{"formula": "NbTa2C3", "sg": "I4/mmm", "xc": "DFT-r2SCAN", "elastic constant C33 [GPa]": 731.8, "elastic constant C44 [GPa]": 191.3, "orientationally averaged unscreened plasma frequency [eV]": 7.087, "intraband plasma frequency ωp (E ∥ ab) [eV]": 8.120, "ωp ∥ c [eV]": 4.340, "ρ0λ averaged over transport directions [10⁻¹⁶ Ω m²]": 8.895}
{"formula": "L11 PtCu", "sg": "R-3m", "case": "at 20 GPa", "xc": "DFT-PBEsol", "mean Fermi velocity ⟨vF⟩ [10⁵ m/s]": 7.908, "orientationally averaged unscreened plasma frequency [eV]": 7.443, "intraband plasma frequency ωp (E ∥ ab) [eV]": 8.305, "ωp ∥ c [eV]": 5.314, "ρ0λ averaged over transport directions [10⁻¹⁶ Ω m²]": 7.761, "in-plane ρλ product [10⁻¹⁶ Ω m²]": 6.365}
{"formula": "Ruddlesden-Popper Cs2CdCl4", "xc": "DFT-r2SCAN", "remark": "doubtful", "hole effective mass (harmonic mean over directions) [m_0]": 0.854}
{"formula": "wurtzite CdS", "sg": "P63mc", "case": "at 2 GPa", "xc": "DFT-PBEsol", "volume change [%]": -2.971}
{"formula": "rock salt HfC", "sg": "Fm-3m", "case": "(110) biaxial strain, ε = +1%", "xc": "PET-OMat-S (machine-learned potential)", "cell volume per atom [Å³/atom]": 12.7}
{"formula": "LiI", "sg": "P63/mmc", "xc": "SCAN", "energy difference ΔE vs. the rock salt (B1) structure [meV atom⁻¹]": 2.08}
{"formula": "cubic Rb2TeBr6", "xc": "PET-OMat-S (machine-learned potential)", "cell volume per atom [Å³/atom]": 38.3}
{"formula": "cubic AlAs", "case": "uniaxial strain ε = +1% along [001]", "xc": "PET-MAD-S 1.6 (machine-learned potential)", "cell volume per atom [Å³/atom]": 23.0, "lab value": "unstrained AlAs (F-43m): volume = 22.67 Å³/atom (diffraction)"}